DFT results

With HSE03+SOC, we obtain for TiCuZnAl (F-43m) a lowest Γ-point phonon frequency excluding acoustic modes (imaginary reported as negative) of 141.1 cm^-1.

With DFT (PBEsol), we obtain for intermetallic LaAuCuGa (R3m, rhombohedral) an electron-phonon resistivity at 300 K of 59.5 μΩ cm.

With r2SCAN meta-GGA, we obtain for AlAs (P42/mnm) a volume per atom of 23.9 A^3/atom. In experiments on AlAs (F-43m), the volume is 22.67 Å³/atom (diffraction).

With optB86b-vdW, we obtain for Pb$_{2}$GeSi$_{2}$ (R$\bar{3}$m, rhombohedral) an average DOS within approximately ±0.2 eV of the Fermi level of 0.305 states/eV per atom.

Calculations on ZnGa$_{2}$GeO$_{6}$ (R3, rhombohedral) with optB86b-vdW yield an electron effective mass m* of 0.22 m_0.

With GW (G₀W₀@PBE), we obtain for the indium gallium phosphide In$_{2}$GaP$_{3}$ (P3m1, trigonal) a theoretical smallest direct gap of 1.101 eV.

With HSE06 hybrid DFT, we obtain for intermetallic Ti$_{6}$PtAu (Pm$\bar{3}$, cubic) a theoretical band-gap energy of 0.00 eV.

Calculations on Be$_{2}$CdS$_{2}$Se (Imm2, orthorhombic) with PET-OMat-S (machine-learned potential) yield a lowest Γ-point phonon frequency excluding acoustic modes (imaginary reported as negative) of 83.24 cm^-1.